DFT results

When VMo₃S₈ (Pm) is calculated with r2SCAN+D3(BJ), the volume per atom is 17.8 Å³ per atom.
In the lab, SiO2 (P3221) shows a volume of 12.56 Å³/atom (diffraction). We ran DFT (r2SCAN) on SiO2 (P21) and found that its volume per atom is 14.9 Å³ per atom.
When Zr₂O₂TeS (P2₁) is calculated with DFT (r2SCAN), the volume per atom is 17.2 Å³ per atom.
We ran PET-OMat-S (machine-learned potential) on Ti2ZrCN2 (I4mm) and found that its volume per atom is 10.8 Å³ per atom.
When PbSnSTe (R3m) is calculated with PET-OMat-S (machine-learned potential), the volume per atom is 30.0 Å³ per atom.
Experiment gives CoSi2 (Fm-3m) a volume of 12.87 Å³/atom (diffraction). When CaF2-type cobalt disilicide is calculated with PET-OMat-S (machine-learned potential), the volume per atom is 12.8 Å³ per atom.
When IrPd (P4/mmm) is calculated with PW91, the volume per atom is 14.9 Å³ per atom.
When Pt12Pd2Au (C2/m) is calculated with SevenNet-l3i5 (machine-learned potential), the volume per atom is 15.8 Å³ per atom.
We ran PBE+D3(BJ) on InSb₃SeTe₅ (Pm) and found that its volume per atom is 30.0 Å³ per atom.
When TiO2 (I41/amd) is measured, the volume is 11.35 Å³/atom (298 K, diffraction). When anatase TiO2 (I41/amd) is calculated with DFT (LDA), the volume per atom is 11.1 Å³ per atom.
When Mg2CdZn3O6 (P31m) is calculated with DFT (r2SCAN), the volume per atom is 12.4 Å³ per atom.
We ran DFT-PBE on ordered CuCl₀.₅I₀.₅ (Pmc2₁) and found that its volume per atom is 23.8 Å³ per atom.
In experiments on TaVO5 (Pnma), the volume is 16.19 Å³/atom (diffraction). When TaVO₅ (P2₁/m) is calculated with PBE+D3(BJ), the volume per atom is 12.2 Å³ per atom.
When ordered Si₀.₅Ge₂.₅N₄ (Pm) is calculated with MACE-MPA-0 (machine-learned potential), the volume per atom is 12.3 Å³ per atom.
In the lab, CsSnI3 (Pnma) shows a volume of 43.59 Å³/atom (300 K, diffraction). We ran SevenNet-0 (machine-learned potential) on CsSnI3 (R-3m) and found that its volume per atom is 49.5 Å³ per atom.
When Sr2TiSnO6 (I4/m) is calculated with DFT (r2SCAN), the volume per atom is 12.6 Å³ per atom.
We ran PET-MAD-S 1.6+D3(BJ) (machine-learned potential) on WMo2S6 (Cm) and found that its volume per atom is 17.8 Å³ per atom.
Measurements on NaAlGe (P4/nmm) find a volume of 21.46 Å³/atom (diffraction). We ran DFT-PBEsol on NaAlGe (P4/nmm) and found that its volume per atom is 21.2 Å³ per atom.
We ran SevenNet-0 (machine-learned potential) on Pt₃ZnSO₅ (Pm) and found that its volume per atom is 12.9 Å³ per atom.
We ran r2SCAN+D4 on GaAlS₃ (R3c) and found that its volume per atom is 17.5 Å³ per atom.
We ran PET-OMat-S (machine-learned potential) on ZrSc₂N₃ (Immm) and found that its volume per atom is 11.7 Å³ per atom.
When SnSi₂Ge₃ (P3m1) is calculated with DFT-PBE, the volume per atom is 24.5 Å³ per atom.
We ran PET-OMat-S (machine-learned potential) on ordered In₀.₇₅Al₀.₂₅N (C2/m) and found that its volume per atom is 12.0 Å³ per atom.
When SrCo₂As₂ (I4/mmm) is calculated with MACE-MPA-0 (machine-learned potential), the volume per atom is 18.4 Å³ per atom.
When ordered ZnSe₀.₅Te₀.₅ (R3m) is calculated with DFT-PBE, the volume per atom is 26.5 Å³ per atom.
When K3AgH2N2 (R3m) is calculated with SevenNet-0 (machine-learned potential), the volume per atom is 18.8 Å³ per atom.
We ran DFT (LDA) on GeSc₂Te₄ (I-4m2) and found that its volume per atom is 27.0 Å³ per atom.
When Al₃In₃P₄As₂ (Cm) is calculated with DFT-PBE, the volume per atom is 24.5 Å³ per atom.
As measured, PbSe (Fm-3m) has a volume of 28.67 Å³/atom (298 K, diffraction). When rock-salt lead selenide (Fm-3m) is calculated with DFT (LDA), the volume per atom is 27.0 Å³ per atom.
Experimentally, Ba2N (R-3m) has a volume of 35.03 Å³/atom (293 K, diffraction). We ran PET-OMat-S (machine-learned potential) on dibarium nitride (Ba₂N) (R-3m) and found that its volume per atom is 35.8 Å³ per atom.
When K₂AgInCl₆ (Fm-3m) is calculated with DFT-PBEsol, the volume per atom is 27.0 Å³ per atom.
We ran DFT-PBE on Na4SeO5 (P-1) and found that its volume per atom is 12.8 Å³ per atom.